At the rSCAN level, the copper aluminum chromium sulfide CuAlCr₄S₈ (F4̄3m) (biaxially strained by +2% in the (111) plane) shows a largest spin moment on one atom of 2.809 μB. In experiments on unstrained CuAlCr4S8 (F-43m), the ordered moment is 2.2 μB (for Cr, 2 K, powder neutron diffraction).